Computed values

[PET-OMat-S (machine-learned potential)] AlIn4P3As2 [R3m]: frequency of the lowest Γ-point optical mode (negative values denote imaginary frequencies) = 33.95 cm⁻¹
[revPBE+D3(BJ)] Ba2Sb [Pnma] (remark: doubtful: it includes the strain energy of another functional's geometry): ΔH_f = -0.82 eV/atom
[DFT (LDA)] NaO4I [I41/a] (remark: without LO-TO splitting): highest Γ-point phonon frequency = 825 cm⁻¹ [measured: highest zone-centre phonon 847.3 cm⁻¹ (powder, 293 K, Raman)]
[DFT-PBE] WO3 [Cmcm], +3.6% uniaxial strain along [001]: electron effective mass = 0.31 m_e [measured: unstrained WO3 (P21/c): electron mass 0.9 m_e (298 K, approximate value)]
[MACE-MPA-0 (machine-learned potential)] GaZnNi8La2 [P-6m2]: modulus of rigidity (Hill average) = 50.98 GPa, Hill-averaged Young's modulus = 134.1 GPa, elastic modulus C11 = 178.8 GPa, elastic modulus C12 = 89.69 GPa, elastic modulus C13 = 82.31 GPa, elastic modulus C33 = 229.1 GPa
[DFT (LDA)] Cd3Sn2Se4Te [I4mm], on the lattice of Sn2Ge3Se4Te: density of states within about 0.2 eV of the Fermi energy = 0.157 states/eV per atom
[r2SCAN+D3(BJ)] TiZrHf2O8 [I-4], +1.2% biaxial strain in the (100) plane: directionally averaged hole effective mass (harmonic mean) = 1.894 m_e, elastic strain energy = 2.383 meV/atom, average of the two in-plane principal stresses (tension taken as positive) = 3.060 GPa
[hybrid DFT (HSE06)] cotunnite (PbCl2): calculated E_g (direct) = 5.043 eV [measured: band gap 4.88 eV (orthorhombic, 298 K)]
[DFT-PBEsol] AlGa2In2As5 [Cm], +0.5% uniaxial strain along [001]: calculated electronic band gap = 0.16 eV
[PET-OMat-S (machine-learned potential)] Cr2BiTlO6 [Pmm2]: modulus of rigidity (Hill average) = 35.68 GPa, Hill-averaged Young's modulus = 90.29 GPa, Hill-averaged Poisson ratio = 0.265, polycrystalline longitudinal sound velocity = 3.859 km s⁻¹, polycrystalline transverse sound velocity = 2.182 km s⁻¹, θ_D from elastic constants = 302.8 K
[mBJ] w-BN, +1.5% biaxial strain in the (0001) plane: directionally averaged hole effective mass (harmonic mean) = 0.727 m_e
[DFT-PBE] Cu3AsP2Cl2 [Fmm2], at 1.5 GPa: density of states within about 0.2 eV of the Fermi energy = 0.401 states/eV per atom
[r2SCAN+D3(BJ)] TaWMo2S8 [Imm2]: length of lattice vector a = 3.210 Å, lattice parameter b = 24.48 Å, c = 5.566 Å, density ρ = 6.173 g/cm3, mean NN distance = 2.411 Å, shortest Ta–X distance (X in the first shell) = 2.431 Å
[DFT (r2SCAN)] NbWSe4 [P-6m2]: calculated electronic band gap = 0.00 eV
[DFT-PBE] PtGe [F-43m], on the lattice of SnGe: mean NN distance = 2.691 Å, avg. NN distance at the Pt site (4 neighbors) = 2.691 Å
[PBE+D3(BJ)] Zn2MgO3 [I-4m2]: calculated electronic band gap = 1.50 eV [measured: Zn2MgO3 (alloy, P63mc): band gap 3.99 eV (film, optical transmission)]
[PET-OMAD-S (machine-learned potential)] Sn6LaCa [P4/mmm] (remark: without LO-TO splitting): highest Γ-point phonon frequency = 169 cm⁻¹
[DFT-PBEsol] SnPt2Si [Pmn21], +2% biaxial strain in the (001) plane (remark: doubtful): elastic strain energy = 8.739 meV/atom
[DFT-PBE] LuIn3 [Pm-3m]: ΔH_f = -0.32 eV/atom
[DFT-PBE] SnGe [Fmmm]: frequency of the lowest Γ-point optical mode (negative values denote imaginary frequencies) = 32.43 cm⁻¹
[SevenNet-0 (machine-learned potential)] Nb2Hf3N5 [R-3m]: average volume per atom = 11.5 Å^3/atom
[DFT-PBEsol] GaScN2 [R-3m]: average volume per atom = 10.3 Å^3/atom
[WC] WNbCo6 [P-6m2] (remark: doubtful: it includes the strain energy of another functional's geometry): ΔH_f = -0.19 eV/atom
[PBE+D3(BJ)] trigonal Se [P3221], at 1 GPa: average volume per atom = 23.3 Å^3/atom [measured: Se (P3121) at ambient pressure: volume 26.10 Å³/atom (diffraction)]
[MACE-MPA-0+D3(BJ) (machine-learned potential)] MgGeN2 [R3m], +0.8% biaxial strain in the (0001) plane: elastic strain energy = 1.480 meV/atom, average of the two in-plane principal stresses (tension taken as positive) = 2.405 GPa
[DFT-PBE] monoclinic Fe3Se4 [C2/m], spins alternating (010) planes: density ρ = 6.931 g/cm3, mean NN distance = 2.407 Å [measured: Fe3Se4 (monoclinic, pseudo NiAs type, C2/m): density 6.52 g/cm³ (powder, 293 K, X-ray density from cell, neutron diffraction)]
[PET-OMat-S (machine-learned potential)] moissanite-6H (SiC), started as P63mc (form 2): average volume per atom = 10.5 Å^3/atom [measured: volume 10.36 Å³/atom (6-layer polytype, diffraction)]
[DFT-PBEsol] Ga2Au [Fm-3m]: mean NN distance = 2.634 Å, length of lattice vector a = 6.083 Å, avg. NN distance at the Ga site (4 neighbors) = 2.634 Å [measured: a = 6.063 Å (fluorite)]
[DFT-PBEsol] NbInO2S2 [P21], -1.6% biaxial strain in the (001) plane: distance from sulfur to the furthest atom in its first coordination sphere = 3.141 Å, relative change in the (001) interplanar spacing = 0.964 %
[DFT (LDA)] α-LiFeO2-type InLiO2: average volume per atom = 10.7 Å^3/atom
[PW91] WMoO6 [P4cc] (remark: doubtful: it includes the strain energy of another functional's geometry): ΔH_f = -2.07 eV/atom
[DFT (r2SCAN)] ScPb2BiO6 [Fm-3m], on the lattice of ScPb2TaO6 (remark: doubtful): directionally averaged hole effective mass (harmonic mean) = 0.882 m_e